Simulation summary

Compound  Space group  Case  Theory  Remark  Result  measured
IrNi3Si2  #26  Fe on the Ni site (next to 8 Ni and 5 Si), 1 in 12  r2SCAN  -  energy of substitution 0.53 eV  -
antiferrodistortive SrTiO3  -  W on the Sr site, 1 in 8  HSE06  doubtful: the moment doesn't fit the electron count, so bands are partly filled on this k-mesh  calculated largest energy gap near the Fermi level 2.168 eV; calculated E_LUMO − E_HOMO 0.000 eV; net magnetic moment of the simulation cell (spin only) 3 μB; maximum site-projected spin moment 2.171 μB  undoped SrTiO3 (I4/mcm): band gap 3.2 eV (single crystal, 4.2 K, spectroscopic ellipsometry)
Ba2MgF6  -  (100) slab, about 8 Å thick (on the ordered crystal's own axes)  HISS  -  ionization energy 9.57 eV  -
LaYS2 (11-20) surface  #166  7.9 Å film  r2SCAN  -  E_surf 1.14 J m⁻²  -